Simulation summary

Crystal; Symmetry; System; Theory; Remark; Computed smallest direct gap [eV]; measured
zinc-blende BeSe; F-43m; on the r2SCAN structure; evGW0; -; 6.20; smallest direct gap 5.5 eV (zincblende, direct gap at zone centre)
hexagonal LiIO3; -; -; HSE06+D3; -; 5.27; -
NaYbS2; No. 166; -; B3LYP; -; 1.84; -
EuPO4; P21/c; -; PBE0; -; 3.78; -
tetragonal scheelite BiVO4; I41/a; -; HSEsol; -; 3.38; -
CeRu4P12; No. 204; -; PBE+D3; -; 0.18; band gap 0.09 eV (filled skutterudite, resistivity)
chalcopyrite ZnGeAs2; I-42d; on the r2SCAN structure; mTASK; -; 1.06; band gap 1.15 eV
AgPd(IO3)3; No. 2; -; GGA-PBEsol; it relaxed far from the starting structure; 1.57; -
K2Sn2S5; C2/c; on the r2SCAN+rVV10 structure; DD-r²SCANH with spin-orbit coupling; -; 3.21; -
vacancy-ordered double perovskite Cs2SnI6; -; -; r²SCANh; -; 1.03; -
α-FeP4; P21/c; -; r²SCANh; -; 2.00; band gap 0.32 eV (monoclinic, 300 K, thermal gap, twice the resistivity activation energy, resistivity vs temperature)
CaTa4O11; No. 182; geometry optimized with r2SCAN; evGW0; -; 5.81; band gap 4.4 eV (powder)